Formula  Space group  Case  Theory  Remark  Result  measured
tetragonal ZrIr2Pd  P4/mmm, tetragonal  -  HSE12s  without LO-TO splitting  highest Γ-point phonon frequency 220 cm^-1  -
orthorhombic Al3InP2As2  Pmm2, orthorhombic  -  PET-OMAD-S (machine-learned potential)  -  volume per atom 22.8 Å3/atom  -
orthorhombic Sr2CdAu  Amm2, orthorhombic  constrained to the Sr2MgAu lattice  r2SCAN+SOC  -  DOS near EF (about ±0.2 eV) 0.653 states/eV per atom; avg. Fermi velocity vF 4.230 10⁵ m/s  -
monoclinic LaAuSe2  C2/m, monoclinic  -  GW (G0W0@r2SCAN)  -  calculated Eg 1.92 eV  -
B2 CoAl  Pm-3m  -  PBEsol  -  volume per atom 11.2 Å3/atom  -
Rb2AuCl  Fm-3m  -  PET-OMat-S (machine-learned potential)  -  Hill-averaged shear modulus GH 6.07 GPa; VRH-averaged elastic modulus E 15.78 GPa; C11 30.27 GPa; C12 4.62 GPa; C44 3.48 GPa; νH 0.300  -
orthorhombic Ca3SeC3  Cmmm, orthorhombic  -  PBEsol+D4  -  bulk modulus 61 GPa  -
monoclinic Li4AgAu3S4  C2/m, monoclinic  -  PBEsol  -  polycrystalline longitudinal sound velocity 2.978 km s⁻¹; aggregate shear-wave velocity VS 1.334 km s⁻¹; Debye temperature ΘD from the average sound velocity 169.2 K  -
trigonal SnBi4Se7  P-3m1, trigonal  -  vdW-DF-cx  -  C33 64.03 GPa; C44 40.56 GPa; νH 0.258  -
orthorhombic HgZn3SeTe3  Amm2, orthorhombic  -  r2SCAN  -  volume per atom 28.7 Å3/atom  -
tetragonal TaHfMoRh  P4mm, tetragonal  constrained to the TaNbMoRh lattice  SCAN  -  DOS near EF (about ±0.2 eV) 0.449 states/eV per atom  -
cubic Pb2AlTaO6  Fm-3m, cubic  -2% equibiaxial strain in (001)  PBEsol  -  lowest q = 0 optical phonon frequency ν_opt (minus sign if imaginary) -79.24 cm^-1  -
rhombohedral YAuSTe  R-3m, rhombohedral  -  BEEF-vdW  -  E_form -1.10 eV per atom  -
LaCu2GaGe  I4mm  -  HSE06  -  DOS near EF (about ±0.2 eV) 0.311 states/eV per atom  -
tetragonal Mn3FeAl4  P4/mmm, tetragonal  -  HSE06  doubtful: it relaxed to a cell whose proportions differ from the given one's by over 8%  DOS near EF (about ±0.2 eV) 0.309 states/eV per atom; degree of spin polarisation around EF -40.78 %; maximum atom-resolved spin moment 4.136 μ_B  -
SrCaSi  F-43m  -  PBEsol0  -  Hill-averaged shear modulus GH 22.87 GPa; VRH-averaged elastic modulus E 56.56 GPa; C11 81.90 GPa; C12 12.66 GPa; C44 17.23 GPa; νH 0.236  -
monoclinic Rb4HClBr2  P2/m, monoclinic  -  HSE06  -  calculated lowest direct bandgap 4.685 eV; Hill-averaged shear modulus GH 7.01 GPa; VRH-averaged elastic modulus E 17.73 GPa; νH 0.265; polycrystalline longitudinal sound velocity 2.721 km s⁻¹; aggregate shear-wave velocity VS 1.538 km s⁻¹  -
Ga4AlN2As3  R3m  -  r2SCAN+SOC  -  volume per atom 17.9 Å3/atom  -
rhombohedral Ge3ScGaTe6  R3m, rhombohedral  -  r2SCAN+rVV10  -  DOS near EF (about ±0.4 eV) 0.313 states/eV per atom  -
orthorhombic HfSn2  Cmcm, orthorhombic  -  r2SCAN  -  distance from Sn to its farthest first-shell neighbor 3.568 Å  -
Au3ZnGa2  P4/mmm  -  MACE-MPA-0 (machine-learned potential)  -  E_form -0.12 eV per atom  -
Sn6SiO8  F-43m  at 7.5 GPa  HSE06  -  calculated lowest direct bandgap 1.833 eV  -
rhombohedral bismuth ferrite  R3c, rhombohedral  -2% equibiaxial strain in (0001)  HSE06  -  volume per atom 12.2 Å3/atom  unstrained BiFeO3 (R3c): volume = 12.48 Å³/atom (diffraction)
cubic Ta3W  Pm-3n, cubic  -  LDA  -  DOS near EF (about ±0.2 eV) 1.179 states/eV per atom  -